{"compound": "Al1 Co1 Ga1 O4", "space_group": "P4₁", "method": "HSE06 hybrid DFT", "calculated least direct gap [eV]": 3.63}
{"compound": "Li2CeSmSe4", "space_group": "P2/m", "method": "HSE06 hybrid DFT", "remark": "4f levels left out", "calculated least direct gap [eV]": 2.35}
{"compound": "C₁₄H₁₉ClO", "space_group": "P2₁/m", "method": "HSE06 hybrid DFT", "calculated least direct gap [eV]": 4.15, "calculated band gap with spin-orbit coupling [eV]": 4.15}
{"compound": "KMn5Cl12", "space_group": "P21/m", "method": "HSE06 hybrid DFT", "calculated least direct gap [eV]": 0.60}
{"compound": "F7 Nb1 Rb2", "space_group": "C2/c", "method": "HSE06 hybrid DFT", "calculated least direct gap [eV]": 6.87, "calculated band gap with spin-orbit coupling [eV]": 6.85}
{"compound": "Cs3 Se6 Sm2 Tm1", "space_group": "C2/m", "method": "r2SCAN+rVV10", "remark": "4f levels left out", "calculated least direct gap [eV]": 2.48}
{"compound": "monoclinic perovskite BiMnO₃", "space_group": "C2/c", "method": "HSE06 hybrid DFT", "calculated least direct gap [eV]": 1.70, "calculated band gap with spin-orbit coupling [eV]": 1.63, "observed": "band gap 0.9 eV (monoclinic distorted perovskite, powder, soft X-ray emission and absorption)"}
{"compound": "Cl6 In3 V1", "space_group": "P2₁/c", "method": "r2SCAN+U+rVV10", "calculated least direct gap [eV]": 0.58}
{"compound": "Ag1 F4 Fr3", "space_group": "Immm", "method": "HSE06 hybrid DFT", "calculated least direct gap [eV]": 3.69, "calculated band gap with spin-orbit coupling [eV]": 3.65, "calculated least direct gap with spin-orbit coupling [eV]": 3.65}
{"compound": "Tl2CeU3O12", "space_group": "R-3m", "method": "HSE06 hybrid DFT", "calculated least direct gap [eV]": 3.54, "calculated band gap with spin-orbit coupling [eV]": 3.15, "calculated least direct gap with spin-orbit coupling [eV]": 3.19}
{"compound": "C₉H₁₂N₄S", "space_group": "P-1", "method": "HSE06 hybrid DFT", "calculated least direct gap [eV]": 3.21, "calculated band gap with spin-orbit coupling [eV]": 3.19}
{"compound": "C6H10N8O12Sr", "space_group": "C2/c", "method": "HSE06 hybrid DFT", "calculated least direct gap [eV]": 3.02, "calculated band gap with spin-orbit coupling [eV]": 2.98}